Crystal & Space group & Case & Functional & Remark & Result & experiment \\
\hline
Ti2PtRe & P4/mmm & - & MS-PBEl & - & heat of formation -0.76 eV atom⁻¹ & - \\
TlInZnSiTe₄ & I222 & uniaxial [100] strain of +1.5% & HISS & - & volume 30.9 Å³/atom & - \\
BeMg₃S₂Te₂ & R3m & - & optB86b-vdW & - & hole effective mass mh* harmonically averaged over directions 0.457 m0 & - \\
Pb₂MgN₆C₆O₆ & R3̄ & - & HSE06+BSE & - & exciton binding energy (lowest direct state) 0.762 eV; photon energy of the first optically allowed exciton resonance 4.383 eV; real part of the complex refractive index at 589 nm with excitonic effects 2.281 & - \\
ZnAu₂GeS₂Se₂ & C2 & - & r2SCAN+D3(BJ) & - & electron effective mass 0.34 m0 & - \\
PoSe₂ & C2/m & - & r2SCAN+D3(BJ) & doubtful & hole effective mass mh* harmonically averaged over directions 0.184 m0 & - \\
wurtzite BP & - & uniaxial [0001] strain of -3.6% & r²SCAN & without LO-TO splitting & ω_max(Γ) 862 cm-1 & unstrained BP (zinc blende, F-43m): highest zone-centre phonon = 794 cm⁻¹ (300 K, Raman scattering) \\
FrCsPb₂F₆ & Fm3̄m & - & PBEsol & - & aggregate shear-wave velocity VS 1.644 km/s; Debye temperature ΘD from the average sound velocity 194.4 K & - \\
ordered Ti₀.₅Hf₀.₅Zn₂ & F4̄3m & same cell size and shape as TiNbZn₄ & r²SCAN & - & average nearest-neighbour interatomic distance 2.638 Å; mean bond length between the Hf site and its 16 nearest neighbours 2.961 Å & - \\
HfTi2GeC4 & P3m1 & - & r2SCAN50 & - & theoretical lowest direct band-gap energy E_dir 3.957 eV & - \\
ScMnRhPt & F4̄3m & - & MACE-MPA-0 (machine-learned potential) & - & heat of formation -0.74 eV atom⁻¹ & - \\
HfAgZn & P6̄m2 & - & HSE06 & - & density of states within about 0.2 eV of the Fermi energy 0.469 states/eV per atom; mean Fermi velocity ⟨vF⟩ 5.411 10⁵ m/s & - \\
Fr2CsI3Cl6 & C2/m & - & MS0 & - & excess enthalpy over a mechanical mixture of R3̄m FrICl₂ and R3̄m CsICl₂ 0.097 meV atom⁻¹ & - \\
1T-PtS2 & P-3m1 & +3% biaxial strain in the (10-10) plane & HSE06+D3 & - & theoretical energy gap 1.35 eV & unstrained PtS2 (P-3m1): band gap = 0.95 eV \\
HfTiRuZn & I4/mmm & - & HISS & - & C33 224.3 GPa; C44 98.54 GPa; Poisson's ratio from the Hill-averaged bulk and shear moduli 0.264; longitudinal sound velocity vl (polycrystalline) 5.416 km/s; aggregate shear-wave velocity VS 3.066 km/s; Debye temperature ΘD from the average sound velocity 402.4 K & - \\
BeZn₂CdSe₄ & P4̄2m & - & PBEsol & without LO-TO splitting & ω_max(Γ) 449 cm-1 & - \\
PdC₂ & Pa3̄ & - & SevenNet-l3i5 (machine-learned potential) & - & lowest q = 0 optical phonon frequency ν_opt (minus sign if imaginary) 107.6 cm-1 & - \\
LaAu₂Cd & Fm3̄m & - & v2-sregTM & - & theoretical energy gap 0.00 eV & - \\
ZrTiAg₂Si₄ & P4mm & - & PBEsol & - & theoretical energy gap 0.00 eV & - \\
YSc₂Pd₃ & P4/mmm & - & LDA & - & heat of formation -0.93 eV atom⁻¹ & - \\
full-Heusler NbFe2Al & Fm-3m & - & LC-ωPBE & - & volume 12.2 Å³/atom & - \\
cubic Hf₃N₄ & I4̄3d & uniaxial [110] strain of -3% & PET-OMAD-S (machine-learned potential) & - & ΔE vs. the undeformed cell 12.18 meV atom⁻¹; uniaxial stress (+ tensile, − compressive) -12.82 GPa & - \\
InAl3Sb4 & P-43m & at 1 GPa & LDA & - & theoretical lowest direct band-gap energy E_dir 0.943 eV & - \\
Al2BAs3 & P3m1 & at 1.5 GPa & LDA & - & theoretical energy gap 0.49 eV & - \\
B₂AsP & P4̄m2 & m/n superlattice, m = 2, n = 2 & r²SCAN & doubtful & average electronic part of the relative permittivity 9.036; long-wavelength index of refraction (isotropic average) 3.006 & - \\
HfV₂Rh₉ & P3̄m1 & +1.6% (0001) biaxial strain & r²SCAN & without LO-TO splitting & ω_max(Γ) 254 cm-1 & - \\
SrCa4CdTe6 & C2/m & - & HSE06 & - & volume 32.6 Å³/atom & - \\
CsLuO₂ & P6₃/mmc & - & PBEsol & - & electron effective mass 0.44 m0 & - \\
In₄GaP₃As₂ & R3m & - & r²SCAN & - & lowest q = 0 optical phonon frequency ν_opt (minus sign if imaginary) 35.24 cm-1 & - \\
CaLa₂SiN & P4/mmm & - & HSE06 & - & heat of formation -0.86 eV atom⁻¹ & - \\
Zn₆HfO₈ & Fm3̄m & - & PBEsol+U & - & theoretical lowest direct band-gap energy E_dir 1.506 eV & - \\
Ba₂GaSn & Amm2 & - & HSE06 & doubtful: it includes the strain energy of another functional's geometry & heat of formation -0.61 eV atom⁻¹ & - \\